{"compound": "UPdSb", "space_group": "P6₃/mmc", "method": "PBEsol", "remark": "doubtful: this method may have relaxed the cell to another structure than the given one", "volume [Å³/atom]": 19.9}
{"compound": "BeHg₃STe₃", "space_group": "R3m", "method": "PBEsol", "density of states within about 0.2 eV of the Fermi level [states/eV per atom]": 0.057}
{"compound": "La₇YO₁₂", "space_group": "Pm", "system": "3 GPa", "method": "r2SCAN", "theoretical smallest direct gap [eV]": 3.091}
{"compound": "Pb₃SnS₄", "space_group": "C2/c", "system": "uniaxial strain ε = -1% along [001]", "method": "HSE06", "lattice constant a [Å]": 14.58, "lattice constant b [Å]": 8.408, "lattice constant c [Å]": 7.188, "density [g/cm³]": 6.944, "mean distance to the nearest neighbour [Å]": 2.927, "mean transverse strain [%]": 0.308}
{"compound": "PtTaF₆", "space_group": "C2/m", "system": "ε_biax = -3.6% in the (100) plane, all other strains zero", "method": "rev-vdW-DF2", "density of states within about 0.2 eV of the Fermi level [states/eV per atom]": 0.481, "energy relative to the unstrained cell [meV/atom]": 15.54, "mean in-plane stress, positive in tension [GPa]": -4.123}
{"compound": "Ir₃Rh₃Pt₂Al₈", "space_group": "Fmm2", "system": "Fmm2 configuration, 71% heteroatomic pairs", "method": "r2SCAN", "density of states within about 0.4 eV of the Fermi level [states/eV per atom]": 0.257, "energy relative to the Fmm2 order with 57% unlike pairs [meV/atom]": -5.449}
{"compound": "Bi₂GeO₅", "space_group": "Cmc2₁", "system": "(001)-plane biaxial strain: +3%", "lab value": "unstrained Bi2GeO5 (Cmc21): volume = 14.46 Å³/atom (diffraction)", "method": "PBEsol", "volume [Å³/atom]": 15.1}
{"compound": "BaSrCo4O8", "space_group": "P-3", "system": "-1.5% uniaxial strain along [0001]", "method": "BLYP", "net moment [μB/atom]": 0.00}